DFT results

VOCl (space group Pmmn), under +1.5% of biaxial strain in the (001) plane by rVV10 -> a-axis length 3.429 Å, cell parameter along the b axis 3.790 Å, unit-cell parameter c 7.696 Å; vs experiment: VOCl (Pmmn): a = 3.295 Å (powder X-ray Rietveld refinement, on the paper's own axes)